First-principles data

Q: What does PET-OMat-S (machine-learned potential) give for W3Ru (Immm)?
A: The cell volume per atom is 16 Å³ per atom.

Task: estimate the PET-OMat-S (machine-learned potential) result for AgTaNb2W4 (C2/m).
Answer: cell volume per atom 17 Å³ per atom

Task: estimate the HSE06 hybrid DFT result for ScPt2Si2 (C2/m).
Answer: cell volume per atom 16 Å³ per atom

Q: What does DFT (PBEsol) give for Zr4Nb4SnGe3 (Amm2)?
A: The cell volume per atom is 19 Å³ per atom.

Q: What does r2SCAN+D3(BJ)-ATM give for Zn5S4Te (R3m)?
A: The cell volume per atom is 21 Å³ per atom.

Task: estimate the r2SCAN meta-GGA result for BaPtZnIn (R3m) (+0.75% uniaxial strain along [0001]).
Answer: cell volume per atom 27 Å³ per atom

Task: estimate the MACE-MPA-0 (machine-learned potential) result for Ac2YTl3Te6 (C2/m) (-1% biaxial strain parallel to (010)).
Answer: cell volume per atom 39 Å³ per atom

As measured, Zr2Ni (I4/mcm) has a volume of 18.32 Å³/atom (diffraction).
Q: What does vdW-DF-cx give for C16 Zr2Ni?
A: The cell volume per atom is 18 Å³ per atom.

Q: What does DFT (PBEsol) give for LaCoPoO6 (P312) (+3% biaxial strain in the (0001) plane)?
A: The cell volume per atom is 14 Å³ per atom.

In experiments on WIr3 (P63/mmc), the volume is 14.35 Å³/atom (diffraction).
Task: estimate the rev-vdW-DF2 result for WIr3 (Pm-3m).
Answer: cell volume per atom 15 Å³ per atom

Task: estimate the MACE-MPA-0 (machine-learned potential) result for Ga3NAs2 (Pmm2).
Answer: cell volume per atom 19 Å³ per atom

Task: estimate the DFT (PBEsol) result for SnGeSi6 (Pm).
Answer: cell volume per atom 22 Å³ per atom

Q: What does DFT (PBEsol) give for NaLiTeO4 (I-4) (uniaxial [110] strain of +2.4%)?
A: The cell volume per atom is 16 Å³ per atom.

Task: estimate the DFT (PBEsol) result for RbCuS (I4/mmm) (initial space group I4/mmm).
Answer: cell volume per atom 32 Å³ per atom

Q: What does DFT (PBEsol) give for Sr2ZnO3 (Immm)?
A: The cell volume per atom is 15 Å³ per atom.

Task: estimate the SevenNet-l3i5 (machine-learned potential) result for SrLa2HfO6 (R-3).
Answer: cell volume per atom 16 Å³ per atom

Q: What does PET-OMAD-S+D3(BJ) (machine-learned potential) give for Al8Sb5As3 (R3)?
A: The cell volume per atom is 23 Å³ per atom.

Task: estimate the PET-OMat-S (machine-learned potential) result for IrNiCu (I4mm) (pressure: 10 GPa).
Answer: cell volume per atom 12 Å³ per atom

Q: What does PET-MAD-S 1.6 (machine-learned potential) give for GeSi3 (P-4m2) (pressure: 3 GPa)?
A: The cell volume per atom is 20 Å³ per atom.

When LaVO4 (P21/c) is measured, the volume is 13.90 Å³/atom (293 K, diffraction).
Task: estimate the LDA+U result for tetragonal LaVO4 (I41/amd).
Answer: cell volume per atom 15 Å³ per atom

Q: What does PET-MAD-S 1.6 (machine-learned potential) give for SrAgSCl (P4/nmm)?
A: The cell volume per atom is 23 Å³ per atom.

Task: estimate the HISS+SOC result for Be2HgZnTe4 (P3m1).
Answer: cell volume per atom 27 Å³ per atom

Q: What does rev-vdW-DF2 give for GaNH2 (R3m)?
A: The cell volume per atom is 11 Å³ per atom.

Task: estimate the DFT (PBEsol) result for GeGa2O4 (Ama2) (+2% biaxial strain parallel to (010)).
Answer: cell volume per atom 15 Å³ per atom

Task: estimate the r2SCAN+D3(BJ) result for Ga2TeS (R3m) (pressure: 2 GPa).
Answer: cell volume per atom 24 Å³ per atom

Q: What does r2SCAN meta-GGA give for CaNi2PdZn2 (P-3m1)?
A: The cell volume per atom is 16 Å³ per atom.

As measured, unstrained ZrMo2O8 (Pmn21) has a volume of 17.87 Å³/atom (diffraction).
Q: What does r2SCAN+D3(BJ)-ATM give for LT-ZrMo2O8 (uniaxial [010] strain of +2%)?
A: The cell volume per atom is 18 Å³ per atom.

Task: estimate the r2SCAN meta-GGA result for TaPd2Ga (P4/mmm).
Answer: cell volume per atom 15 Å³ per atom

Q: What does DFT (PBEsol) give for Pt2Cd3 (P-3m1)?
A: The cell volume per atom is 19 Å³ per atom.

Task: estimate the HSE06 hybrid DFT result for FrCs4HBr4 (I4/m) (uniaxial [100] strain of +1.5%).
Answer: cell volume per atom 48 Å³ per atom

Task: estimate the PBEsol+D3(BJ) result for CaSbO2Cl (P21/m) (-1% biaxial strain in the (001) plane).
Answer: cell volume per atom 18 Å³ per atom

Q: What does DFT (PBEsol) give for Rb4I3BrF4 (Amm2)?
A: The cell volume per atom is 29 Å³ per atom.